First-principles data

MoWS3Se (P3m1, no. 156), -1.5% biaxial strain in the (0001) plane; PBE+D3(BJ); computed bandgap energy 0.78 eV
Al5GaPSb4As (Pm, no. 6); SCAN; computed bandgap energy 0.70 eV
NbZrPb2O6 (P4mm, no. 99), +2.4% biaxial strain in the (001) plane; r2SCAN+rVV10; computed bandgap energy 0.00 eV
tetragonal ZrO2; GW (G₀W₀@PBE); computed bandgap energy 5.53 eV [experimental value: band gap 5.8 eV (tetragonal)]
alpha-Ti (P63/mmc, no. 194), +1.5% uniaxial strain along [0001]; PBE; computed bandgap energy 0.00 eV [experimental value: unstrained Ti (P63/mmc): band gap 0 eV (a metal, no gap)]
Ti2GeO6 (C2); HSE06; computed bandgap energy 5.48 eV
Ge3C5 (Cm); HSE06@PBE (remark: doubtful: the step to a band edge, which was taken from another method's bands, may not hold here); computed bandgap energy 0.91 eV
SnSi2O6 (C2), -2.4% biaxial strain in the (001) plane; GW (G₀W₀@PBE); computed bandgap energy 5.93 eV